Calculated properties

Q: What does DFT-r2SCAN give for NiPtSi (Pnma)?
A: The shear modulus is 62.8 GPa and the Young's modulus is 172 GPa.

Task: estimate the DFT-PBE result for Np3Os4Pt5 intermetallic (R3m, rhombohedral).
Answer: net magnetic moment 0.78 μB per atom

Q: What does r2SCAN+U+rVV10 give for Mn7Br13 (manganese bromide) (P1, triclinic)?
A: The net magnetic moment is 1.20 μB per atom.

Q: What does r2SCAN+rVV10 give for LiBiO2 (P4mm)?
A: The volume is 14.0 Å³ per atom.
In the lab, LiBiO2 (Ibam) shows a volume of 14.51 Å³/atom (diffraction).

Task: estimate the DFT-r2SCAN result for the (110) surface of YZrRh2 (Fm-3m).
Answer: work function 3.59 eV

Task: estimate the DFT-PBE result for CsCrI3 (C2/c).
Answer: theoretical least direct gap 0.46 eV

Q: What does DFT-r2SCAN give for Mg7Pd (C2/m)?
A: The volume is 20.1 Å³ per atom.

Q: What does DFT-PBE give for CrFeCoB4 (chromium iron cobalt boride) (Imm2, orthorhombic)?
A: The volume is 7.7 Å³ per atom.

Q: What does r2SCAN+U give for TiNiO2F2 (I4_1md, tetragonal)?
A: The largest altermagnetic splitting is 0.32 eV, the mean altermagnetic splitting is 0.093 eV and the lead of the best altermagnetic order over the best other is 1.2 meV per magnetic atom.

Task: estimate the r2SCAN+rVV10 result for Na2PtSe2 (sodium platinum selenide) (Cmc2_1, orthorhombic).
Answer: volume 22.1 Å³ per atom

Q: What does DFT-r2SCAN give for thorium nitride chloride (P4/nmm, tetragonal)?
A: The electronic permittivity by r2SCAN is 5.45.

Task: estimate the HSEsol result for AgCd2GaS4 (I-4).
Answer: theoretical band gap 1.91 eV
In experiments on AgCd2GaS4 (Pmn21), the band gap is 2.28 eV (single crystal, 297 K, optical absorption edge).

Q: What does DFT-PBE give for CoZnGa2 intermetallic (P4_2/mnm, tetragonal)?
A: The formation energy is -0.23 eV per atom.

Task: estimate the r2SCAN+rVV10 result for LiCuO2 (lithium copper oxide) (C2/m, monoclinic).
Answer: shear modulus 52 GPa and Young's modulus 132 GPa

Q: What does DFT-r2SCAN give for bismuth chromite (R3c, rhombohedral)?
A: The volume is 11.9 Å³ per atom.
As measured, BiCrO3 (C2/c) has a volume of 11.77 Å³/atom (50 K, diffraction).

Task: estimate the DFT-HSE06 result for MgNbO3 (P-1).
Answer: theoretical band gap 1.70 eV

Q: What does DFT-PBE give for RaWO4 (radium tungsten oxide) (I4_1/a, tetragonal)?
A: The net magnetic moment is 0.00 μB per atom.

Task: estimate the DFT-PBE result for CaMgCu intermetallic (Pnma, orthorhombic).
Answer: shear modulus 19 GPa and Young's modulus 49 GPa

Q: What does DFT-HSE06 give for TaI4Br (P4/n, tetragonal)?
A: The theoretical band gap is 1.94 eV.

Q: What does DFT-PBE give for ScCrFeB6 (scandium chromium iron boride) (Imm2, orthorhombic)?
A: The density is 4.68 g/cm³, the energy above competing phases is 76 meV/atom, the cohesive energy is 6.14 eV/atom and the states at Fermi level is 0.40 per eV per atom.

Q: What does r2SCAN+U+rVV10 give for Mn2FeCl6 (manganese iron chloride) (Pbcn, orthorhombic)?
A: The net magnetic moment is 0.00 μB per atom.

Q: What does DFT-r2SCAN give for strontium copper borate (I-42m, tetragonal)?
A: The density is 4.08 g/cm³, the energy above competing phases is 35 meV/atom and the cohesive energy is 5.65 eV/atom.
Measurements on it find a density of 4.1 g/cm³ (tetragonal).

Task: estimate the DFT-r2SCAN result for radium oxide (P6_3/mmc, hexagonal).
Answer: net magnetic moment 0.00 μB per atom

Task: estimate the DFT-PBEsol result for lithium orthothiostannate (P4_2/nmc, tetragonal).
Answer: theoretical band gap 2.64 eV
As measured, Li4SnS4 (orthorhombic, Pnma) has a band gap of 3.54 eV.

Q: What does DFT-r2SCAN give for K4Au5Bi intermetallic (Cm, monoclinic) (no spin)?
A: The theoretical band gap is 0.00 eV.

Task: estimate the DFT-PBE result for MgCr(BO3)2 (R-3).
Answer: largest atomic moment 1.77 μB, magnetisation 0.26 T, size of the spin polarisation at Fermi level 100 % and lead of parallel spins over the best other order 20 meV per magnetic atom

Q: What does DFT-r2SCAN give for Mn4Ni7Cu2Ge3 (Cm)?
A: The volume is 12.0 Å³ per atom.

Task: estimate the DFT-r2SCAN result for TlRaAlF6 (thallium radium aluminum fluoride) (P4/nmm, tetragonal).
Answer: density 6.41 g/cm³, energy above competing phases 14 meV/atom and cohesive energy 4.94 eV/atom

Q: What does DFT-PBE give for NaB2F7 (C2, monoclinic)?
A: The density is 2.03 g/cm³, the energy above competing phases is 4 meV/atom and the cohesive energy is 5.07 eV/atom.

Q: What does DFT-r2SCAN give for FeBiKSbO6 (R3, rhombohedral)?
A: The volume is 12.6 Å³ per atom.

Task: estimate the r2SCAN+U+rVV10 result for CsFeO2 (cesium iron oxide) (Pnma, orthorhombic).
Answer: formation energy -1.79 eV per atom

Task: estimate the evGW0 result for LiClO4·3H2O (P63mc).
Answer: theoretical band gap 10.23 eV